V3Cu4 (P6/mmm) was studied in r2SCAN+SOC, where its volume per atom equals 12.6 Å^3/atom.
Within SevenNet-l3i5 (machine-learned potential), BaSnO3 (Cmcm) is found to have a volume per atom of 15.2 Å^3/atom. Experimentally, BaSnO3 (Pm-3m) has a volume of 13.87 Å³/atom (diffraction).
Within LDA, NiNbAl2 (P4/mmm) is found to have a volume per atom of 13.8 Å^3/atom.
Within r2SCAN, BeZn4SeTe4 (Imm2) (-1.5% biaxial strain in the (001) plane) is found to have a volume per atom of 25.7 Å^3/atom.
MgScPdCu (F-43m) was studied in HSE12s, where its volume per atom equals 16.9 Å^3/atom.
Within GFN1-xTB (tight binding), Sn2GeSi (C2) (+1.2% uniaxial strain along [100]) is found to have a volume per atom of 27.6 Å^3/atom.
Within SevenNet-l3i5 (machine-learned potential), Sc3TiIn4 (I4/mmm) is found to have a volume per atom of 21.9 Å^3/atom.
Within r2SCAN+D3(BJ), Cs2Pd2PtSe4 (Fmmm) (-0.75% biaxial strain in the (010) plane) is found to have a volume per atom of 28.1 Å^3/atom.
Within AM05, CaRhO6Br (P312) is found to have a volume per atom of 12.5 Å^3/atom.
SrTiIrIn (F-43m) was studied in PET-OMat-S (machine-learned potential), where its volume per atom equals 20.1 Å^3/atom.
Within LDA, In7PSb6 (I-4m2) is found to have a volume per atom of 32.3 Å^3/atom.
Bi2O2Te (I4/mmm) was studied in LDA, where its volume per atom equals 19.5 Å^3/atom.
CdHgZn3Te5 (Imm2) was studied in LDA, where its volume per atom equals 29.8 Å^3/atom.
MnAl (P4/mmm) (at 10 GPa) was studied in HISS (remark: doubtful), where its volume per atom equals 13.8 Å^3/atom.
Within r2SCAN+SOC, Ag2CdSnTe4 (I-42m) is found to have a volume per atom of 34.0 Å^3/atom.
ZnMoN2 (P63/mmc) (+1% biaxial strain in the (0001) plane) was studied in PBEsol, where its volume per atom equals 9.8 Å^3/atom.